Calculated properties

tetragonal Ba2CaAl (#123), using the Sr2CaAl cell parameters
functional: GGA-PBEsol
density of states within about 0.2 eV of the Fermi level: 0.855 states/eV per atom
Drude plasma energy (mean over directions): 2.722 eV
Drude plasma energy (in the basal plane): 3.092 eV
Drude plasma energy (along c): 1.761 eV
resistivity times mean free path, ρλ (mean over directions): 30.59 10⁻¹⁶ Ω m²
resistivity times mean free path, ρλ (in the basal plane): 23.92 10⁻¹⁶ Ω m²

trigonal LaGa2Ge2 (#164)
functional: r²SCAN+SOC
density of states within about 0.2 eV of the Fermi level: 0.353 states/eV per atom

rhombohedral Nb2CoIr3 (#166)
functional: MS-PBEl
density of states within about 0.2 eV of the Fermi level: 1.251 states/eV per atom
spin polarisation near the Fermi level: -19.19 %
largest spin moment on one atom: 1.196 μB

tetragonal Sr2FeO2Cl2 (#139)
functional: PBEsol+SOC
density of states within about 0.2 eV of the Fermi level: 0.272 states/eV per atom
largest spin moment on one atom: 3.149 μB
largest orbital moment on one atom, in size: 0.049 μB

rhombohedral Co2PdSn4 (#166)
functional: GGA-PBEsol
density of states within about 0.2 eV of the Fermi level: 0.590 states/eV per atom
shear modulus (Hill average): 50.76 GPa
Young's modulus (Hill average): 133.6 GPa
elastic constant C11: 169.9 GPa
elastic constant C12: 99.81 GPa
elastic constant C13: 90.35 GPa

tetragonal Ir2CuAl (#99)
functional: GGA-PBEsol
density of states within about 0.2 eV of the Fermi level: 0.747 states/eV per atom
mean Fermi velocity: 3.611 10⁵ m/s
shear modulus (Hill average): 100.5 GPa
Young's modulus (Hill average): 265.5 GPa
elastic constant C11: 342.8 GPa
elastic constant C12: 184.4 GPa

antiperovskite tetracobalt nitride
functional: rSCAN
density of states within about 0.2 eV of the Fermi level: 1.011 states/eV per atom
spin polarisation near the Fermi level: -80.57 %
largest spin moment on one atom: 2.075 μB
experimental value: Co4N (Pm-3m): ordered moment 1.75 μB (film, for Co, 17 K, polarised neutron reflectivity at 0.5 T)

CuAl2-type Ta2Ni
functional: rev-vdW-DF2
density of states within about 0.2 eV of the Fermi level: 1.024 states/eV per atom

Ta2AlC MAX phase, (10-10) in-plane biaxial strain of -2.4%
functional: PBEsol+SOC
density of states within about 0.2 eV of the Fermi level: 0.342 states/eV per atom

hcp cobalt metal (#194), uniaxial [1-100] strain of -1%
functional: PBEsol+SOC
density of states within about 0.2 eV of the Fermi level: 0.867 states/eV per atom
largest spin moment on one atom: 1.577 μB
largest orbital moment on one atom, in size: 0.070 μB
experimental value: unstrained Co (P63/mmc): ordered moment 1.71 μB (powder, for Co)

rhombohedral Ba2SrRuS6 (#148)
functional: AM05
remark: not the ground state
density of states within about 0.2 eV of the Fermi level: 1.015 states/eV per atom
spin polarisation near the Fermi level: 13.74 %
largest spin moment on one atom: 1.133 μB

monoclinic TiSnS3Se (#6)
functional: LDA
density of states within about 0.2 eV of the Fermi level: 0.272 states/eV per atom

tetragonal PdNiGe (#129)
functional: r²SCAN
density of states within about 0.2 eV of the Fermi level: 0.161 states/eV per atom
Drude plasma energy (mean over directions): 3.405 eV
Drude plasma energy (in the basal plane): 3.470 eV
Drude plasma energy (along c): 3.271 eV
resistivity times mean free path, ρλ (mean over directions): 27.48 10⁻¹⁶ Ω m²
resistivity times mean free path, ρλ (in the basal plane): 25.75 10⁻¹⁶ Ω m²

trigonal InGa3P2Sb2 (#156)
functional: r²SCAN+D3(BJ)-ATM
density of states within about 0.2 eV of the Fermi level: 0.029 states/eV per atom

trigonal ScTi2N3 (#164)
functional: HSE
density of states within about 0.2 eV of the Fermi level: 0.237 states/eV per atom
shear modulus (Hill average): 190.8 GPa
Young's modulus (Hill average): 465.2 GPa
elastic constant C11: 514.0 GPa
elastic constant C12: 141.0 GPa
elastic constant C13: 159.2 GPa

rhombohedral LaCuSi2 (#166)
functional: LDA
density of states within about 0.2 eV of the Fermi level: 0.309 states/eV per atom
mean Fermi velocity: 4.891 10⁵ m/s